DFT results

Task: estimate the HSE06@PBE result for AlGa2InO6 (Cm, No. 8) (+1.5% biaxial strain parallel to (001), zero out-of-plane strain).
Answer: theoretical energy band gap 3.87 eV

Task: estimate the LDA result for Hf3Ti5Si8 (Pmm2) (at 20 GPa).
Answer: theoretical energy band gap 0.00 eV

Q: What does LDA give for Sn2Cu3Ni3 (Pm, No. 6)?
A: The theoretical energy band gap is 0.00 eV.

Q: What does PW91 give for PbSrO3 (P3m1, No. 156)?
A: The theoretical energy band gap is 0.00 eV.
Experimentally, PbSrO3 (Pnma) has a band gap of 1.76 eV (optical).

Q: What does HSE06@PBE give for beta-BiI (C2/m, No. 12) (uniaxial [100] strain of +3%)?
A: The theoretical energy band gap is 1.05 eV.
When BiI (C2/m) is measured, the band gap is 0.14 eV (ARPES on cleaved).

Q: What does optB88-vdW give for ZnSiSe3 (Cm, No. 8) (under an applied pressure of 1.5 GPa)?
A: The theoretical energy band gap is 0.34 eV.

Task: estimate the LAK result for SnGe2Te3 (P4/mmm, No. 123) (under an applied pressure of 6 GPa).
Answer: theoretical energy band gap 0.00 eV

Q: What does LDA give for PbSnSi (Cm, No. 8)?
A: The theoretical energy band gap is 0.00 eV.

Task: estimate the HSE06 result for Hf2ZrTiO8 (P-4m2).
Answer: theoretical energy band gap 3.73 eV

Task: estimate the HSE06@PBE result for ZnTlY3P4 (P-43m, No. 215) (uniaxial [111] strain of +1.6%).
Answer: theoretical energy band gap 1.45 eV

Q: What does B3LYP give for Zn3As2 (Ia-3, No. 206) (+1% isotropic strain within the (001) plane) (remark: doubtful: the step to a band edge, which was taken from another method's bands, may not hold here)?
A: The theoretical energy band gap is 0.79 eV.
When unstrained Zn3As2 (phase not stated) is measured, the band gap is 0.9 eV.

Q: What does r2SCAN give for Na6O2ClBr (P4/mmm, No. 123)?
A: The theoretical energy band gap is 2.50 eV.

Q: What does HSE06 give for TaSbO5 (Cmmm, No. 65) (under an applied pressure of 20 GPa)?
A: The theoretical energy band gap is 2.64 eV.

Task: estimate the PBEsol result for Ag3Zn3Sn2 (Pm) (+1% biaxial strain in the (010) plane, other dimensions held).
Answer: theoretical energy band gap 0.00 eV

Task: estimate the LDA result for ordered AlAs0.5Sb0.5 (P3m1, No. 156).
Answer: theoretical energy band gap 0.20 eV

Task: estimate the revPBE result for CoNi3Cu8 (Pm-3m).
Answer: theoretical energy band gap 0.00 eV

Task: estimate the LDA result for Al8N5P3 (P3m1) (on the lattice of Ga8N5P3).
Answer: theoretical energy band gap 0.00 eV

Q: What does PBEsol give for ZnN2H4Se (P21, No. 4)?
A: The theoretical energy band gap is 2.43 eV.

Q: What does HSEsol give for HfZr2SiO8 (Pmm2)?
A: The theoretical energy band gap is 3.02 eV.

Q: What does HSE06@PBE give for Zn2SnGeO6 (C2/m)?
A: The theoretical energy band gap is 3.34 eV.

Task: estimate the PBE result for CaBrCl (P2/m) (+2.4% biaxial strain in the (001) plane, other dimensions held).
Answer: theoretical energy band gap 4.80 eV

Q: What does HSE03 give for VZrO4 (Pmc21, No. 26) (spin-restricted)?
A: The theoretical energy band gap is 0.00 eV.

Task: estimate the r2SCAN result for SnZrHfS6 (P3m1, No. 156) (under an applied pressure of 8 GPa).
Answer: theoretical energy band gap 0.00 eV

Q: What does WC give for ZnMn (Pm-3m, No. 221) (+2% biaxial strain parallel to (110), zero out-of-plane strain)?
A: The theoretical energy band gap is 0.00 eV.